Computed values

* hexagonal BaCuSb (barium copper antimonide) in #194, at a pressure of 1 GPa: BLYP density of electronic states g(E) within roughly 0.2 eV on either side of the Fermi level 0.108 states/eV per atom
* fcc Nb: GFN1-xTB (tight binding) (remark: doubtful: the cell is unstable against strain in DFT) elastic constant C11 24.97 GPa, elastic constant C12 119.4 GPa, elastic constant C44 -39.32 GPa
* orthorhombic RuCoNi2Si8 (ruthenium cobalt nickel silicide) in #65, at a pressure of 4 GPa: DFT (PBE) V/N 13.3 Å3/atom
* PbHgSe2 (lead mercury selenide), isolated sheet, strained -0.75% along both in-plane axes: DFT (r2SCAN) softest optical mode frequency at q = 0 (negative if unstable) 11.29 cm^-1
* HfO2 in P42/nmc, +1.5% biaxial strain in the (001) plane: HSE06@PBE calculated bandgap energy 6.29 eV [experiment: HfO2 (phase not stated): band gap 6.0 eV (gate dielectric)]
* TaN in P63/mmc, -0.5% biaxial strain in the (11-20) plane: DFT (r2SCAN) density of electronic states g(E) within roughly 0.2 eV on either side of the Fermi level 0.145 states/eV per atom, total energy per atom referenced to zero strain 1.316 meV atom⁻¹, mean in-plane normal stress in the tension-positive convention -3.647 GPa
* BiNbO4 in Cmmm, at 16 GPa: DFT (r2SCAN) V/N 13.0 Å3/atom [experiment: BiNbO4 (P-1) at ambient pressure: volume 13.55 Å³/atom (diffraction)]
* MoSe2 (molybdenum selenide), isolated sheet: PW91 calculated bandgap energy 1.58 eV
* AuPb2Ge2 in Aea2: SevenNet-0 (machine-learned potential) softest optical mode frequency at q = 0 (negative if unstable) 24.11 cm^-1
* trigonal intermetallic NbMo2 in #164: DFT (PBE) V/N 16.6 Å3/atom
* Sc3AlN in Pm-3m: MACE-MPA-0 (machine-learned potential) V/N 17.1 Å3/atom
* orthorhombic intermetallic TiTaAl6 in #65, (010) plane strained biaxially by +3%: EAM (force field) (remark: doubtful: it relaxed to a cell whose proportions differ from the given one's by over 8%) V/N 17.0 Å3/atom
* cubic BaBiCrSe6Sr in #216: DFT (PBE) formation energy per atom -0.76 eV per atom
* Ga2Al2PSb3 in R3m: MACE-MPA-0 (machine-learned potential) incompressibility 54 GPa
* orthorhombic ordered Sn0.5Si0.5O2 in #65, (010) plane strained biaxially by +1.5%: rigid-ion Morse (force field) V/N 10.3 Å3/atom
* tetragonal GeSc2Se2Te2 in #119: PET-MAD-S 1.6 (machine-learned potential) formation energy per atom -1.13 eV per atom
* Fe6PtAg in P4/mmm: EAM (force field) (remark: without LO-TO splitting) highest optical phonon frequency at Γ 249 cm^-1
* wurtzite GaP in #186, (10-10) plane strained biaxially by +1.6%: GW (G0W0 from PBE) calculated bandgap energy 1.86 eV [experiment: GaP (wurtzite, P63mc): band gap 2.13 eV (nanostructure, 4 K)]
* corundum-type In2O3: r2SCAN+D3(BJ) (remark: doubtful) harmonic average of the effective mass of holes over crystal directions 1.663 m_e
* monoclinic Nb3W3C5 (niobium tungsten carbide) in #8, (001) plane strained biaxially by +1.6%: DFT (PBE) V/N 11.9 Å3/atom
* cubic O3SrTi in #221, (001) plane strained biaxially by -2%: DFT (LDA) ρ 5.442 g cm⁻³, average nearest-neighbor distance ⟨d_NN⟩ 2.061 angstrom, shortest bond length from O to its first coordination sphere 1.892 angstrom, distance from O to its farthest first-shell neighbor 1.954 angstrom, strain along the (001) plane normal 1.227 % [experiment: unstrained O3SrTi (Pm-3m): density 5.1 g/cm³ (synthetic, specific gravity)]
* hexagonal MoS2Te2Ti in #187: PBE+D3(BJ) magnetization M 0.04 Bohr magnetons per atom
* rhombohedral BiCdSbSn in #160, (0001) plane strained biaxially by +0.75%: DFT (PBEsol) a 4.727 angstrom, c-axis length 22.28 angstrom, ρ 6.492 g cm⁻³, average nearest-neighbor distance ⟨d_NN⟩ 2.828 angstrom, shortest bond length from Cd to its first coordination sphere 2.755 angstrom, distance from Cd to its farthest first-shell neighbor 3.013 angstrom
* InSe (indium selenide), isolated sheet: HSE06@PBE calculated bandgap energy 2.11 eV
* orthorhombic ordered In0.5Ga0.5P0.75Sb0.25 in #38: DFT (PBE) distance from P to its farthest first-shell neighbor 2.594 angstrom
* tetragonal ordered GaP0.5Sb0.5 in #123, keeping the In2PSb lattice: WC density of electronic states g(E) within roughly 0.2 eV on either side of the Fermi level 0.674 states/eV per atom
* tetragonal Ag3I2Na3O2 in #115: DFT (PBEsol) shear modulus (VRH average) 15.86 GPa, E_Hill 42.69 GPa, elastic constant C11 60.06 GPa, elastic constant C12 34.64 GPa, elastic constant C13 38.59 GPa
* trigonal MgNSbSi in #156, -1% [0001] uniaxial strain: SevenNet-0+D3(BJ) (machine-learned potential) (remark: doubtful: it relaxed to a cell whose proportions differ from the given one's by over 8%; without LO-TO splitting) highest optical phonon frequency at Γ 838 cm^-1
* β-As2Mg3 in #164, +2% (10-10) biaxial strain, out-of-plane dimension fixed: DFT (PBEsol) (remark: without LO-TO splitting) highest optical phonon frequency at Γ 272 cm^-1
* orthorhombic ordered InP0.25As0.75 in #38: hybrid DFT (HSE06) calculated minimum direct band gap 0.435 eV
* WMoN2 in P3m1: r2SCAN+D3(BJ)-ATM density of electronic states g(E) within roughly 0.4 eV on either side of the Fermi level 0.355 states/eV per atom
* hexagonal ordered InGa0.5Al0.5S3 in #187: PBE+D3(BJ)-ATM harmonic average of the effective mass of holes over crystal directions 0.844 m_e, shear modulus (VRH average) 29.79 GPa, E_Hill 79.56 GPa, elastic constant C11 114.5 GPa, elastic constant C12 81.02 GPa